Calculated properties

Formula, Space group, System, experiment, Method, Remark, Result
HfSn₂Pt₂S₁₀, P3m1, "neutral copper at an interstitial site, 45-atom cell", -, HSE06 hybrid DFT, -, computed maximum gap around the Fermi energy 0.476 eV; computed occupied-unoccupied gap 0.000 eV
Ti4NbCN4, R3m, "neutral N vacancy (site 2 of 4), 40-atom cell, from the pure elements", -, PET-MAD-S 1.6 (machine-learned potential), -, E_form 2.56 eV
ordered In₀.₈Ga₀.₂As, I4̄, "neutral vacancy on the indium sublattice, 40-atom cell, from the pure elements", -, HSE06 hybrid DFT, doubtful: it includes the strain energy of another functional's geometry, E_form 4.26 eV
SnSe2, R-3m, "sheet, 1 layer", -, r2SCAN meta-GGA, -, IP 6.34 eV
TiNiAl₂, P3m1, -, -, OFR2, -, "near-Fermi-level density of states (DOS, window half-width ≈ 0.4 eV) 0.666 states/eV per atom"
Hf₂Ti₆C₅, Cm, "neutral titanium on the hafnium site (4-fold site), 26-atom cell, from the pure elements", -, optPBE-vdW, doubtful: it includes the strain energy of another functional's geometry, E_form -0.10 eV
TaMoB(001) surface, Cmcm, 6.3 Å film, -, r2SCAN meta-GGA, -, "near-Fermi-level density of states (DOS, window half-width ≈ 0.2 eV) 0.498 states/eV per atom"
Au₂Zn₂Al(100) surface, Cmc2₁, 8.7 Å film, -, r2SCAN meta-GGA, -, work function φ 4.74 eV
delafossite ScCuO2, R-3m, "(11-20) surface, 9.6 Å film", "bulk ScCuO2 (3-layer polytype, R-3m): optical gap 3.88 eV (powder, UV-vis absorption spectra)", r2SCAN meta-GGA, -, computed band-gap energy 2.59 eV
BeCdSSe, P3m1, -, -, r2SCAN meta-GGA, -, average electron effective mass 0.19 m0
ScPS₄, P1̄, -, -, MS2, -, computed band-gap energy 2.22 eV
CuAl₄, R3̄m, -, -, PET-OMAD-S (machine-learned potential), -, softest optical mode frequency at q = 0 (negative if unstable) 80.57 cm⁻¹